Simulation summary

Formula  Space group  Theory  Remark  Volume [Å³ per atom]  experiment
Na₂YScSe₄  No. 10  r2SCAN  -  24.2  -
FrScSe2  P63/mmc  PET-MAD-S 1.6 (machine-learned potential)  -  30.4  -
ZrTiO₄  No. 113  PBEsol  -  11.5  -
CsBrF₆  No. 166  r2SCAN  -  18.3  CsBrF6 (R-3): volume = 17.48 Å³/atom (diffraction)
tetragonal SrTiO₃  -  rigid-ion Morse (force field)  doubtful  12.1  volume = 11.84 Å³/atom (diffraction)
PbGeSe3  P2/m  rev-vdW-DF2  -  25.2  -
LuScH₂O₂Se₂  No. 6  PBEsol  -  14.7  -
Y5ScAl4  P4/mmm  PET-MAD-S 1.6 (machine-learned potential)  -  24.7  -